DFT results

Compound & Space group & System & experiment & Method & Remark & Result \\
\hline
CGa$_2$Mn$_2$Y & P4/mmm & uniaxially strained by -1% along [100] & - & MACE-MPA-0 (machine-learned potential) & - & V/N 14.3 Å3/atom \\
calcium telluride & P6$_3$/mmc & uniaxially strained by +0.5% along [1$\bar{1}$00] & - & PBEsol & - & strain energy E$_s$ 0.113 meV per atom; longitudinal stress in uniaxial tension (+) or compression (−) 0.257 GPa \\
AgCaCuIn & F$\bar{4}$3m & - & - & HSE06 & - & calculated electronic band gap 0.00 eV \\
AlAsHNa & P6$_3$mc & under 12 GPa & - & PBEsol+D3(BJ)-ATM & without LO-TO splitting & highest phonon wavenumber at q = 0 (without LO–TO splitting) 1793 cm⁻¹ \\
KAg2BiCl6 & R-3 & - & - & r2SCAN & - & ε(0) 9.2 \\
c-boron phosphide & - & uniaxially strained by -1% along [110] & BP (F-43m): smallest direct gap 4.25 eV (film, photo- and electroreflectance) & optPBE-vdW & - & calculated minimum direct band gap 3.320 eV \\
Br$_3$CdCl$_3$PRb & P1 & - & - & rev-vdW-DF2 & - & calculated minimum direct band gap 2.770 eV \\
B$_2$Co$_3$Fe & Fmm2 & - & - & HSEsol & - & calculated electronic band gap 0.00 eV \\
LaRuBN & P4/nmm & - & - & MACE-MPA-0 (machine-learned potential) & - & shear modulus (VRH average) 40.85 GPa; isotropic Young's modulus in the Voigt–Reuss–Hill (VRH) scheme 110.0 GPa; elastic stiffness coefficient c$_{11}$ 172.8 GPa; elastic stiffness coefficient c$_{12}$ 114.6 GPa; elastic stiffness coefficient c$_{13}$ 83.08 GPa; elastic stiffness coefficient c$_{33}$ 171.6 GPa \\
Cu$_2$O$_3$Si & Cmc2$_1$ & +0.8% biaxial strain parallel to (100) & - & PET-MAD-S 1.6+D3(BJ) (machine-learned potential) & - & strain energy E$_s$ 0.759 meV per atom; mean in-plane stress (negative in compression) 1.807 GPa \\
Ag2CdSiSe4 & I-42m & - & - & PBEsol & - & average electron effective mass 0.06 mₑ \\
LuNNiSi & P4/nmm & - & - & LDA & - & V/N 12.5 Å3/atom \\
Al$_3$As$_3$B$_2$P$_2$ & R3m & - & - & r2SCAN & - & V/N 18.2 Å3/atom \\
SZr$_2$ & P6$_3$/mmc & - & - & LDA & - & lowest zone-center optical phonon frequency (negative if imaginary) 77.23 cm⁻¹ \\
ordered TiSi$_{0.5}$Ge$_{0.5}$ & Pmmm & - & - & PBEsol+DMFT & - & largest long-lived d-shell local moment in the paramagnetic state 0.126 Bohr magnetons; largest equal-time local magnetic moment of any d shell 1.612 Bohr magnetons; mass enhancement factor 1.155 \\
cobalt metavanadate & C2/m & - & saturation moment per atom 0.5 μB (powder, in a saturating field, 2 K, SQUID-VSM) & PBEsol & - & net magnetization 0.33 Bohr magnetons per atom \\